- Ga4AlAs5 (I-4): mTASK theoretical band gap 2.02 eV; vs measured: Al0.2Ga0.8As (alloy, F-43m): band gap = 1.7 eV (film, host layers of quantum well solar cell)
- wurtzite CdSe (P63mc), -1.5% biaxial strain in the (0001) plane, other dimensions held: r2SCAN0 theoretical band gap 2.67 eV; vs measured: unstrained CdSe (P63mc): band gap = 1.74 eV (300 K)
- Bi2Sb2SSeTe4 (Cm), +2% uniaxial strain along [001], other dimensions held: DD-r2SCANH theoretical band gap 0.69 eV
- LuAs2O4Cl (P4/mmm), on the lattice of LuSb2O4Cl: r2SCAN meta-GGA theoretical band gap 0.74 eV
- Mo₂TaSi₂C₅ (P3m1, #156): vdW-DF-cx theoretical band gap 0.00 eV
- Zn₂HgCdS₄ (P4̄2m, #111), under +5.4% shear between [110] and [001]: HSE06 hybrid DFT theoretical band gap 1.93 eV
- GaMoNbSc (P4mm, #99), (110)-plane biaxial strain: +0.5%: DFT (PBEsol) theoretical band gap 0.00 eV
- InGa3P3As (R3m), -0.5% biaxial strain in the (0001) plane: GW (G₀W₀@HSE06) theoretical band gap 1.46 eV
- TaLa₂NaS₆ (P2₁/c, #14): HSE06 hybrid DFT theoretical band gap 2.04 eV
- Mo₂YB₆ (P6/mmm, #191): HSE06 hybrid DFT theoretical band gap 0.00 eV
- Bi₃GaAl₂Rb₃H₃ (R3, #146), +3% uniaxial strain parallel to [11̄00]: evGW@r2SCAN theoretical band gap 0.85 eV
- NiRh₂YB (P4/mmm, #123), -2% uniaxial strain parallel to [100]: r2SCAN-L theoretical band gap 0.00 eV
- ZrHgSe2 (R3m): WC (remark: doubtful: the gap is so narrow that the bands may be crossed or inverted) theoretical band gap 0.05 eV
- MoZnS₄ (P2/c, #13): r2SCAN+rVV10 theoretical band gap 0.00 eV
- Hg₄STe₃ (P3m1, #156): DFT-LDA theoretical band gap 0.00 eV
- NiAuPb2 (P-3m1), -3.6% biaxial strain in the (10-10) plane: DFT (PBEsol) theoretical band gap 0.00 eV
- BeHgZn2S4 (I-42m): DFT (PBEsol) theoretical band gap 1.72 eV
- wolframite-type MoNiO₄, -3% equibiaxial strain in (001), other strain components zero: HSE06 hybrid DFT (remark: not the ground state) theoretical band gap 2.73 eV; vs measured: unstrained MoNiO4 (P2/c): band gap = 1.7 eV (polycrystal, 295 K, optical reflectance edge)
- NiAs-type BaO (P63/mmc): B1WC theoretical band gap 3.73 eV; vs measured: BaO (rocksalt, Fm-3m): band gap = 4.0 eV
- In₃Mg₂ (R3̄m, #166): HISS theoretical band gap 0.00 eV
- GaCu₂Ti (Fm3̄m, #225): r2SCAN meta-GGA theoretical band gap 0.00 eV
- ZrCdAg₂Te₄ (I4̄2m, #121): HSE06 hybrid DFT theoretical band gap 1.28 eV
- Ni₂WTi₃ (P4/mmm, #123), in the Ti₃WIr₂ lattice: HSE06 hybrid DFT theoretical band gap 0.00 eV
- TiNBr (R3̄m, #166), -1% uniaxial strain parallel to [112̄0]: r2SCAN+rVV10 theoretical band gap 0.76 eV
- Cu₂Se (Pn3̄m, #224): r2SCAN+D4 theoretical band gap 1.96 eV; vs measured: Cu2Se (α, Fm-3m): band gap = 1.25 eV
- MgV2O2F8 (C2/m): HSE06+D3(BJ) theoretical band gap 5.60 eV
- Zn3Al (C2/m), -2% biaxial strain in the (010) plane: HSE06 hybrid DFT theoretical band gap 0.00 eV
- PdS₂Cl₆ (P1̄, #2), external pressure of 2 GPa: HSE06+D3 theoretical band gap 2.91 eV
- VNbC2 (P-6m2), on the lattice of TaNbC2: DFT-LDA theoretical band gap 0.00 eV
- Hg₂Li₂RbCsTe₄ (Cmm2, #35): r2SCAN meta-GGA theoretical band gap 1.95 eV
- SnZn₅Si (P4/mmm, #123), in the Pd₅SnSi lattice: r2SCAN+SOC theoretical band gap 0.00 eV
- SnZn₂SiAs₄ (I4̄2m, #121), external pressure of 0.5 GPa: HISS theoretical band gap 1.12 eV